1. MgHg2ZnTe4 [#160]: PET-OMAD-S (machine-learned potential) c44 10.17 GPa, Poisson's ratio (Hill) 0.364, longitudinal sound speed in the polycrystalline material 2.989 km/s, polycrystalline transverse sound velocity 1.380 km/s, Debye temperature from elastic constants 144.9 K
2. CdLaLuSiO6 [R3]: r2SCAN electron effective mass m* 0.46 m₀
3. ZnRh2In [#225]: LDA mean atomic volume 14.4 A^3/atom
4. SiGe [#186], biaxially strained by +1% in the (10-10) plane, cell otherwise fixed: revTPSS ΔE vs. the undeformed cell 2.622 meV per atom, average in-plane stress (tensile positive) 1.938 GPa
5. BaY2O4 [#63]: PET-MAD-S 1.6 (machine-learned potential) incompressibility 115 GPa
6. LuCuO2 [R-3m], +2% biaxial strain in the (10-10) plane: PBEsol mean atomic volume 14.6 A^3/atom
7. AlB2-type HfB2 [P6/mmm]: r2SCAN electronic mean free path at room temperature 45.80 nm
8. hexagonal close-packed Al, [1-100]–[0001] shear strain: +1.2%: PET-OMAD-S (machine-learned potential) (remark: without LO-TO splitting) highest phonon wavenumber at q = 0 (without LO–TO splitting) 306 1/cm
9. Li6NI3 [#164]: r2SCAN electron effective mass m* 0.39 m₀
10. Al3B2As5 [I-4m2]: HSE06 (remark: doubtful: it includes the strain energy of another functional's geometry) formation energy per atom -0.25 eV atom⁻¹
11. Al2BAs3 [#44], (100) biaxial strain, ε = +0.5%: PBEsol ΔE vs. the undeformed cell 0.609 meV per atom, average in-plane stress (tensile positive) 1.026 GPa
12. Ca4Pd4ZnHg [#12]: optB86b-vdW near-Fermi-level density of states (DOS, window half-width ≈ 0.2 eV) 0.425 states/eV per atom
13. NiSi [#194]: WC (remark: doubtful: it includes the strain energy of another functional's geometry) relative total energy (Pnma phase taken as zero) 534.7 meV per atom
14. Ti3WIn2 [P4/mmm]: r2SCAN+SOC mean atomic volume 17.9 A^3/atom
15. Be2SeTe [I-42d], +2.25% biaxial strain in the (100) plane: OFR2 ΔE vs. the undeformed cell 7.014 meV per atom, average in-plane stress (tensile positive) 2.501 GPa
16. Sr2CoAuO [P4/mmm]: r2SCAN+SOC near-Fermi-level density of states (DOS, window half-width ≈ 0.2 eV) 0.512 states/eV per atom, largest atomic spin magnetic moment 1.418 μ_B, highest atom-resolved orbital moment mL in absolute value 0.089 μ_B
17. HP-Bi2O3, (10-10) biaxial strain, ε = -1.6%: PBEsol static εr 59.6 [experiment: unstrained Bi2O3 (P21/c): static permittivity 18.2 (298 K, at 2 MHz)]
18. AgCuZn2 [#59]: r2SCAN near-Fermi-level density of states (DOS, window half-width ≈ 0.4 eV) 0.277 states/eV per atom
19. TiSn [#194]: LAK formation energy per atom 0.00 eV atom⁻¹
20. Pt2Ni2CuRu3 [#69]: PET-OMat-S (machine-learned potential) mean atomic volume 13.4 A^3/atom
21. Mg4La [I4/m]: PET-MAD-S 1.6 (machine-learned potential) (remark: without LO-TO splitting) highest phonon wavenumber at q = 0 (without LO–TO splitting) 302 1/cm
22. Sc4NS3 [#65]: optB88-vdW mean atomic volume 16.2 A^3/atom
23. InGa5P6 [P3m1]: PBEsol+D3 calculated E_gap 0.88 eV
24. Au5Al [P4/mmm], on the lattice of Pt5Al: LDA near-Fermi-level density of states (DOS, window half-width ≈ 0.2 eV) 0.254 states/eV per atom
25. Sc2InAl3N6 [#164], (0001) biaxial strain, ε = +1.6%: GAM ΔE vs. the undeformed cell 7.186 meV per atom, average in-plane stress (tensile positive) 7.317 GPa
26. TaAs [#109]: vdW-DF2 (remark: without LO-TO splitting) highest phonon wavenumber at q = 0 (without LO–TO splitting) 234 1/cm [experiment: highest zone-centre phonon 260.9 cm⁻¹ (non-centrosymmetric body-centred tetragonal, single crystal, 300 K, polarized Raman scattering)]
27. YLuNb2O8 [#82]: SevenNet-l3i5 (machine-learned potential) maximum zone-centre phonon frequency ω_max of the modelled cell 759.9 1/cm
28. Mg2PbSnS4 [#25]: r2SCAN electron effective mass m* 0.29 m₀
29. La2WN4 [#70]: PBEsol electron effective mass m* 0.41 m₀
30. BaCu2O3 [#65]: r2SCAN unit-cell parameter a 3.986 Å, lattice parameter b 11.52 Å, cell parameter along the c axis 3.899 Å, density ρ 5.794 g cm⁻³, average nearest-neighbor distance ⟨dNN⟩ 2.025 Å, Ba–neighbour distance averaged over the 8 closest atoms 2.792 Å
31. Sn3As4 [#215]: PBEsol softest optical mode frequency at q = 0 (negative if unstable) 55.57 1/cm, mean κ_lat (T = 300 K) 5.538 W m-1 K-1, average lattice thermal conductivity of the isotopically pure crystal at room temperature 5.731 W m-1 K-1
32. TiW3 [#225]: PBEsol c44 87.26 GPa, Poisson's ratio (Hill) 0.343, longitudinal sound speed in the polycrystalline material 4.946 km/s, polycrystalline transverse sound velocity 2.419 km/s, Debye temperature from elastic constants 324.3 K